Calculated properties

Measurements on unstrained SnO2 (rutile, P42/mnm) find a highest zone-centre phonon of 779.2 cm⁻¹ (powder, Raman). rigid-ion Morse (force field) predicts that rutile tin dioxide [P4_2/mnm] (under uniaxial strain of +1.6% in the [110] direction) (remark: without LO-TO splitting) has a highest zone-center phonon of 842 cm-1. PBEsol predicts that MoPd4 intermetallic [R-3m] (-1.5% (0001) biaxial strain) (remark: without LO-TO splitting) has a highest zone-center phonon of 245 cm-1. MACE-MPA-0 (machine-learned potential) predicts that ordered Mg0.5Cd0.5Pt [I4/mmm] (remark: without LO-TO splitting) has a highest zone-center phonon of 250 cm-1. PBEsol gives Pd4Ni intermetallic [I4/mmm] (uniaxial [110] strain of +2%, laterally clamped) (remark: without LO-TO splitting) a highest zone-center phonon of 236 cm-1. PBEsol gives ordered LiBa0.5Ca0.5Sb [P-3m1] (remark: without LO-TO splitting) a highest zone-center phonon of 367 cm-1. r²SCAN gives Sc4PSe3 [Pm-3m] (+1% (111) biaxial strain) (remark: without LO-TO splitting) a highest zone-center phonon of 279 cm-1. r²SCAN predicts that strontium copper phosphide (SrCuP) [P6_3/mmc] (with the lattice vectors of BaCuP) (remark: without LO-TO splitting) has a highest zone-center phonon of 206 cm-1. HSE06 gives Sc2SbAsO6 [R3m] (-1.6% (10-10) biaxial strain) (remark: without LO-TO splitting) a highest zone-center phonon of 781 cm-1. HSE06 predicts that ZrCuSiAs-type LaZnAsO (remark: without LO-TO splitting) has a highest zone-center phonon of 432 cm-1. HSE06 predicts that In3Al3Sb2As4 [P3m1] (-1% (11-20) biaxial strain) (remark: without LO-TO splitting) has a highest zone-center phonon of 378 cm-1. HSE06 predicts that TiBiS2 [P-6m2] (+5.4% shear strain between [11-20] and [0001]) (remark: without LO-TO splitting) has a highest zone-center phonon of 408 cm-1. PBEsol gives BaMg2In2 intermetallic [I4/mmm] (remark: without LO-TO splitting) a highest zone-center phonon of 209 cm-1. PBEsol gives niobium molybdenum silicide (NbMo4Si) [Amm2] (under uniaxial strain of -1% in the [001] direction) (remark: without LO-TO splitting) a highest zone-center phonon of 304 cm-1. HSE06 gives Rb3CrO3F3 [R3] (with the lattice vectors of Rb3MoO3F3) (remark: without LO-TO splitting) a highest zone-center phonon of 954 cm-1. r²SCAN+D3(BJ)-ATM predicts that potassium titanium fluoride (KTiF5) [Immm] (with the lattice vectors of KZrF5) (remark: without LO-TO splitting) has a highest zone-center phonon of 649 cm-1. Experimentally, BiSbTe3 (alloy, R-3m) has a highest zone-centre phonon of 155.5 cm⁻¹ (Raman). r²SCAN predicts that BiSbTe3 [P2_1/m] (remark: without LO-TO splitting) has a highest zone-center phonon of 163 cm-1.